Calculated properties

Within r2SCAN+rVV10, Co3NiSi4 (R3) (on the lattice of Co3PdSi4) is found to have a calculated band gap of 0.0 eV.
Experimentally, Sr4Bi3 (I-43d) has a volume of 36.81 Å³/atom (diffraction). cubic Sr4Bi3 (I-43d) was studied in vdW-DF-C09, where its V/N equals 36 Å³/atom.
Within PBE+D3(BJ), triclinic Al5InAs3P3 (P1) (+3.6% axial strain in the [100] direction) is found to have a calculated band gap of 1.4 eV.
tetragonal Ge (P4_32_12) was studied in Tersoff (force field), where its lowest ω_opt(Γ) (< 0 if imaginary) equals 53.02 cm-1.
Within MACE-MPA-0+D3(BJ) (machine-learned potential), Al4Te2SeS (P3m1) (at 4 GPa) is found to have a V/N of 24 Å³/atom.
rhombohedral TiSi4C5 (R3m) (+2% (0001) biaxial strain, out-of-plane dimension fixed) was studied in GFN1-xTB (tight binding), where its direction-averaged hole mass m_h (harmonic mean) equals 1.296 m_e, its ΔE vs. the undeformed cell equals 13.39 meV atom⁻¹ and its mean in-plane stress σ_∥ (positive = tensile) equals 9.066 GPa.
Within PET-OMAD-S (machine-learned potential), cubic PbNbO3 (Pm-3m) (-3.6% (001) biaxial strain, out-of-plane dimension fixed) is found to have a ΔE vs. the undeformed cell of 51.75 meV atom⁻¹ and a mean in-plane stress σ_∥ (positive = tensile) of -19.73 GPa.
Within Stillinger-Weber (force field), rhombohedral ordered CdS0.2Se0.4Te0.4 (R3m) is found to have a lowest ω_opt(Γ) (< 0 if imaginary) of 35.18 cm-1.
Within PBE+D3(BJ), trigonal PdS2 (P-3m1) (remark: doubtful) is found to have an average Fermi velocity of 4.256 10⁵ m/s.
orthorhombic Fe2PtPd (Pmmm) (constrained to the Fe2PtNi lattice) was studied in RPBE, where its N(E) within ~0.2 eV of E_F equals 0.622 states/eV per atom, its average Fermi velocity equals 4.571 10⁵ m/s, its DOS spin polarization near E_F equals -49.94 % and its largest atomic spin magnetic moment equals 2.907 Bohr magnetons.
tetragonal Ca2FeMoBi4 (P-4m2) was studied in PBE, where its net magnetic moment μ equals 0.3 μB/atom.
tetragonal ordered Ba0.5Sr0.5NbO3 (P4/mmm) was studied in LDA, where its enthalpy of formation equals -3.3 eV atom⁻¹.
Na6S2HCl (C2) was studied in PET-OMat-S (machine-learned potential), where its lowest ω_opt(Γ) (< 0 if imaginary) equals -64.03 cm-1.
tetragonal Tm5Ni2Bi (I4/mcm) was studied in PBE, where its V/N equals 24 Å³/atom.
In experiments on unstrained ZrO2 (tetragonal, P42/nmc), a = 5.11 Å (face-centred fluorite-type cell) and the density is 6.1 g/cm³. Within PBEsol, t-ZrO2 (under biaxial strain of -1.6% in the (001) plane) is found to have an a-axis length of 3.529 Å, a unit-cell edge length c of 5.215 Å, a ρ of 6.299 g/cm3, an average nearest-neighbor distance ⟨d_NN⟩ of 2.061 Å, a minimum distance from O to its nearest neighbors of 2.061 Å and a distance from O to its farthest first-shell neighbor of 2.061 Å.
orthorhombic SnSi2O6 (C222) was studied in AM05 (remark: doubtful), where its direction-averaged hole mass m_h (harmonic mean) equals 2.027 m_e.